Computed values

Crystal	Symmetry	Case	Theory	Remark	Result	lab value
In6NP2As3	P3m1, trigonal	-	PET-OMAD-S (machine-learned potential)	without LO-TO splitting	maximum zone-center phonon frequency (no LO-TO splitting) 500 cm-1	-
Sr4PtAu	P4/mmm	-	PBEsol	-	density of states within about 0.2 eV of the Fermi energy 0.600 states/eV per atom; G_H 9.45 GPa; polycrystalline Young's modulus (Hill) 25.76 GPa; single-crystal elastic constant C11 44.74 GPa; single-crystal elastic constant C12 37.20 GPa; single-crystal elastic constant C13 13.04 GPa	-
CaPtZnAl2	I4mm, tetragonal	-	HSE06	-	density of states within about 0.2 eV of the Fermi energy 0.410 states/eV per atom; G_H 28.18 GPa; polycrystalline Young's modulus (Hill) 75.15 GPa; single-crystal elastic constant C11 95.79 GPa; single-crystal elastic constant C12 53.30 GPa; single-crystal elastic constant C13 67.44 GPa	-
CrPdFe2Ni2	Imm2, orthorhombic	-	AM05	not the ground state	net spin moment 1.7 Bohr magnetons per atom	-
ZnTl2Se4	I-4, tetragonal	-	r2SCAN	-	E_f -0.4 eV atom⁻¹	-
Mg2CdZn3O6	P3m1	+0.8% biaxial strain in the (10-10) plane	r2SCAN	-	unit-cell parameter c 15.17 Å; calculated density 6.147 g/cm3; average nearest-neighbor distance 2.134 Å; shortest Zn–X distance (X in the first shell) 2.118 Å; longest Zn bond length in the first coordination shell 2.174 Å; ε_zz (z normal to the (10-10) plane) -0.647 %	-
beryllium monoxide	P6_3/m, hexagonal	at 6 GPa	PET-OMat-S+D3(BJ) (machine-learned potential)	-	cell volume per atom 8 Å³ per atom	BeO (P63mc) at ambient pressure: volume = 6.90 Å³/atom (diffraction)
WMo2S4Te2	Cm, monoclinic	-	r2SCAN+D3(BJ)	-	calculated min. direct gap 1.472 eV	-